r²SCAN run on Cu2As (No. 225), with the lattice vectors of Rh2As (remark: without LO-TO splitting) finished: ω_max(Γ) = 194 1/cm
LDA run on In3Ga2P3As2 (No. 44) finished: V/N = 24 Å^3/atom
r2SCAN+rVV10 run on Ti2Pt2Cu2InAl (No. 115) finished: V/N = 15 Å^3/atom
SCAN run on NaIrTe2 (P63/mmc) finished: average electron effective mass = 0.24 m0
PET-MAD-S 1.6 (machine-learned potential) run on Mg2SiSn (No. 139) (remark: without LO-TO splitting) finished: ω_max(Γ) = 249 1/cm
r²SCAN run on MgSnF6 (No. 225) finished: average electron effective mass = 0.63 m0
r²SCAN run on Rb5InC2O6F2 (No. 6) finished: lowest zone-center optical phonon frequency (negative if imaginary) = -89.84 1/cm, mean clamped-ion dielectric constant = 2.582, mean long-wavelength refractive index = 1.607
HSE run on InAl4Sb5 (No. 82) finished: theoretical Eg = 1.7 eV
HSE run on CoNi3 (No. 139) (remark: doubtful: it relaxed to a cell whose proportions differ from the given one's by over 8%) finished: V/N = 11 Å^3/atom
GGA-PBEsol run on In4GeSb2Te (No. 121) finished: E_f = -0.1 eV/atom
HISS+SOC run on Pt2B (No. 194), ε_biax = +2.25% in the (0001) plane, all other strains zero finished: theoretical Eg = 0.0 eV
r²SCAN run on V5Ru (No. 65), under biaxial strain of +0.75% in the (100) plane finished: d_max from V to its first coordination shell = 3.032 Å, strain perpendicular to the (100) plane = -0.958 %
MACE-MPA-0+D3(BJ) (machine-learned potential) run on Zn5S2SeTe2 (No. 160), +1.5% [1-100] uniaxial strain, lateral dimensions fixed finished: lowest zone-center optical phonon frequency (negative if imaginary) = 27.54 1/cm
rMS-RPBEl run on MgLaRu2Ge2 (No. 99) finished: E_f = -0.6 eV/atom
GGA-PBEsol run on Mg2CdZnS4 (No. 8) finished: V/N = 22 Å^3/atom
GGA-PBEsol run on La2B2O4SeS (No. 8) finished: average electron effective mass = 3.21 m0
GGA-PBEsol run on GaAlB2N4 (No. 6) finished: hole effective mass (harmonic mean over directions) = 0.761 m0, Hill shear modulus = 173.8 GPa, Young's modulus (Voigt–Reuss–Hill average) = 427.6 GPa, isotropic Poisson ratio (VRH) = 0.230, theoretical Vickers hardness (Hv, empirical model) = 26.25 GPa
TPSS run on TiNbMo4 (No. 216) finished: density of states N(E) averaged over approximately EF ± 0.2 eV = 0.815 states/eV per atom
HSE run on CsSrBiBr6 (No. 149), under biaxial strain of +0.8% in the (11-20) plane finished: theoretical Eg (direct) = 4.517 eV
HSE run on CsRb3Pb4Br12 (No. 6) (remark: doubtful: it includes the strain energy of another functional's geometry) finished: enthalpy of mixing ΔH_mix from the Pnma end members CsPbBr3 and RbPbBr3 = 0.049 meV/atom
GGA-PBEsol run on CdZn3Se4 (R3m), -2.4% biaxial strain in the (11-20) plane finished: theoretical Eg = 0.8 eV [lab value: CdZn3Se4 (alloy, F-43m): band gap = 2.46 eV (film, 15 K, photoluminescence)]
r²SCAN run on OsNi5 (No. 65) finished: crystallographic density Dx = 12.12 g/cm³, average nearest-neighbor distance = 2.485 Å, a-axis length = 3.543 Å, unit-cell edge length b = 10.58 Å, length of lattice vector c = 3.536 Å, ⟨d⟩ from the Ni site to its 12 NNs = 2.500 Å
WC run on CsCuS (No. 63) finished: theoretical Eg (direct) = 1.587 eV
GGA-PBEsol run on chalcopyrite CuAlTe2 (remark: doubtful) finished: mean clamped-ion dielectric constant = 10.11, mean long-wavelength refractive index = 3.180 [lab value: refractive index = 3.3 (chalcopyrite)]
rSCAN run on TiV2Ru (No. 216) finished: density of states N(E) averaged over approximately EF ± 0.2 eV = 1.136 states/eV per atom, avg. Fermi velocity vF = 3.777 10⁵ m/s
rVV10 run on TaTi3S4Se4 (No. 156), with the lattice vectors of TaMo3S4Se4 finished: lowest zone-center optical phonon frequency (negative if imaginary) = 12.26 1/cm
GGA-PBEsol run on Sr2PoS (No. 123) finished: V/N = 33 Å^3/atom
DD-RSH-CAM run on Li2HfN2 (No. 164) finished: theoretical Eg = 3.2 eV
HSE run on Sc5Au (C2/m) finished: theoretical Eg = 0.0 eV
r²SCAN run on CuSnBi (No. 186), under 4 GPa pressure finished: a-axis length = 4.238 Å, crystallographic density Dx = 9.352 g/cm³, average nearest-neighbor distance = 2.671 Å, shortest Cu–neighbor distance in the first coordination shell = 2.618 Å, volumetric strain = -6.580 %
vdW-DF-cx run on half-Heusler TiIrAs (F-43m), at 2 GPa finished: theoretical Eg = 0.9 eV
PET-OMAD-S (machine-learned potential) run on Ca4PBiBr2 (No. 10) finished: V/N = 29 Å^3/atom